Simulation summary

With GGA-PBEsol, we obtain for wurtzite boron monophosphide (P = 2.5 GPa) an εs of 9.4. In the lab, BP (zincblende, F-43m) at ambient pressure shows a static permittivity of 11 (300 K).

With PET-MAD-S 1.6 (machine-learned potential), we obtain for BiNb2Ge2Sb (space group P4mm) an arithmetic mean of the Voigt and Reuss shear moduli of 78.97 GPa, a Hill-averaged Young's modulus of 191.0 GPa, a second-order elastic constant C11 of 176.2 GPa, a second-order elastic constant C12 of 88.79 GPa, a second-order elastic constant C13 of 58.43 GPa and a second-order elastic constant C33 of 222.2 GPa.

With GGA-PBEsol, we obtain for CdMn2Te3 (space group P3m1) (+2% uniaxial strain along [0001], other dimensions held) a theoretical energy gap of 0.00 eV.

Calculations on InGa5As6 (space group P3m1) (-2% uniaxial strain parallel to [0001]) with PBEsol0 yield a theoretical energy gap of 1.55 eV.

Calculations on WMoO6 (space group P4/mmm) (P = 4 GPa) with GGA-PBEsol yield an atomic volume of 13.5 Å3/atom.

Calculations on Co3B (space group P-3m1) with PET-OMat-S (machine-learned potential) yield a lowest zone-centre optic mode frequency (negative when imaginary) of 132.3 cm-1.

Calculations on Pd3Ru3GeSi2 (space group P-6) with MACE-MPA-0 (machine-learned potential) yield a lowest zone-centre optic mode frequency (negative when imaginary) of 75.75 cm-1.

Calculations on Ga5Al3Se8 (space group P3m1) with PBE+D3(BJ) yield a compression modulus of 31 GPa.

Calculations on BaSrO4 (space group I422) with MACE-MPA-0 (machine-learned potential) yield a lowest zone-centre optic mode frequency (negative when imaginary) of 102.6 cm-1.

With rev-vdW-DF2, we obtain for SnS (tin(II) sulfide) (space group P4/nmm) an atomic volume of 25.2 Å3/atom. In the lab, SnS (Pnma) shows a volume of 24.19 Å³/atom (diffraction).

Calculations on InAlO3 (space group P63/mmc) (+1% (10-10) biaxial strain) with GGA-PBE yield a theoretical Eg^dir of 2.390 eV.

With r²SCAN, we obtain for Ba2Sb2O5 (space group P21/c) (-1% (001) biaxial strain) an atomic volume of 17.6 Å3/atom.